DFT results

1. Zr3PtRh2Zn3 (P-62m, hexagonal), fixed Zr3PtNi2Zn3 cell: PBEsol mean nearest-neighbour (NN) spacing 2.594 angstrom, average Rh-site bond length (9 nearest neighbors) 2.665 angstrom
2. inverse perovskite Sc3InN, ε = -3.6% along [110], all other strain components zero: HISS theoretical energy band gap 0.00 eV
3. IrAg7 (Fm-3m): HSE06 DOS within ~0.2 eV of EF 0.301 states/eV per atom
4. LaTaO4 (I4_1/a, tetragonal), P = 1.5 GPa: r²SCAN ε(0) 16.0 [lab value: LaTaO4 (monoclinic P21/c) at ambient pressure: static permittivity 21.2 (ceramic, 300 K, infrared reflectivity fit)]
5. B5P4Sb (Imm2): GFN1-xTB (tight binding) atomic volume 12.7 Å3/atom
6. Ba2Ag2S2Se (C2/m, monoclinic), +3% equibiaxial strain in (001), other strain components zero: HSE06 (remark: without LO-TO splitting) ω_max(Γ) 204 1/cm
7. Ru3Rh (P6_3/mmc, hexagonal): r2SCAN+SOC atomic volume 13.5 Å3/atom
8. BaSbAsO6 (P312, trigonal), P = 4 GPa: r²SCAN atomic volume 14.2 Å3/atom